Simulation summary

r²SCAN run on SrSnF6 (space group P312, no. 149) finished: lowest zone-centre optic mode frequency (negative when imaginary) = 55.93 cm-1, one-third of the trace of the high-frequency dielectric tensor = 1.974, mean long-wavelength refractive index = 1.405, optical anisotropy Δn (ne − no) = 0.021
r²SCAN run on HgAlInSe4 (space group I-4) (remark: doubtful: it includes the strain energy of another functional's geometry) finished: formation energy per atom = -0.7 eV per atom
HSE12s run on rhombohedral MoB2, pressurized to 2.5 GPa finished: theoretical band-gap energy = 0.0 eV [experimental value: MoB2 (phase not stated) at ambient pressure: band gap 0 eV (a metal, no gap)]
RPA@r²SCAN run on Se2Te (space group C2, no. 5) finished: formation energy per atom = 0.0 eV per atom
GGA-PBEsol run on HfTaTi2N4 (space group Cmmm, no. 65) finished: formation energy per atom = -1.7 eV per atom
GGA-PBEsol run on CaO2 (space group Cmcm) finished: volume = 14 A^3/atom
OFR2 run on W2IrPt (space group Pmmm, no. 47) finished: volume = 15 A^3/atom
BEEF-vdW run on LaGa6Pd (space group P4/mmm, no. 123) (remark: doubtful) finished: DOS near EF (about ±0.2 eV) = 0.353 states/eV per atom
LDA run on PtZn2In (space group I-4m2, no. 119), lattice parameters set to PtAu2In values finished: DOS near EF (about ±0.2 eV) = 0.308 states/eV per atom, avg. Fermi velocity vF = 7.950 10⁵ m/s
HSE run on orthorhombic NiSi (space group Pnma, no. 62), +4.5% biaxial strain parallel to (001), zero out-of-plane strain finished: DOS near EF (about ±0.2 eV) = 0.203 states/eV per atom, strain energy = 58.75 meV atom⁻¹, mean in-plane stress (negative in compression) = 15.63 GPa
LDA run on SnSb2Te4 (space group R-3m, no. 166), (0001) plane strained biaxially by +2.4% finished: volume = 31 A^3/atom [experimental value: unstrained SnSb2Te4 (R-3m): volume 31.94 Å³/atom (diffraction)]
HSE run on TiIrCu2 (space group P4/nmm) finished: DOS near EF (about ±0.2 eV) = 0.447 states/eV per atom
optB88-vdW run on SrCaO2 (space group I41/amd) finished: compression modulus = 103 GPa
WC run on ZrNbAs2 (space group P63mc) finished: DOS near EF (about ±0.2 eV) = 0.543 states/eV per atom
HSE run on MgYAuGa (space group F-43m), +2% uniaxial strain along [110] finished: strain energy = 2.117 meV atom⁻¹, applied uniaxial stress (σ > 0 for tension) = 1.578 GPa
vdW-DF-C09 run on La3YS8 (space group P1, no. 1) finished: theoretical band-gap energy = 1.6 eV